DFT results

Ba-Ga compound BaGa4 (I4/mmm) by r2SCAN => cell volume per atom 22 Å³ per atom; vs measured: volume 22.48 Å³/atom (diffraction)
C15H13IN2OS (P-1) by r²SCAN+rVV10 => energy above hull (E_hull) 216 meV/atom, atomisation energy per atom 5.00 eV per atom, mass per unit volume 1.85 g/cc, heat of formation with spin-orbit effects included -0.065 eV per atom
AgBiSbS4 (Imma) by r²SCAN+rVV10 => ω_p 1.94 eV, r.m.s. Fermi speed 2.92 ×10⁵ m/s, resistivity–mean free path product (ρλ) 40.1 ×10⁻¹⁶ Ω m², ħω_p,min 1.78 eV, largest intraband plasma frequency 2.07 eV, resistivity × MFP along the best axis 37.2 ×10⁻¹⁶ Ω m²
Hf-Zr-Fe compound Hf3Zr2Fe2 (C2/m) by r2SCAN => Fe spin moment magnitude (with SOC) 1.14 Bohr magnetons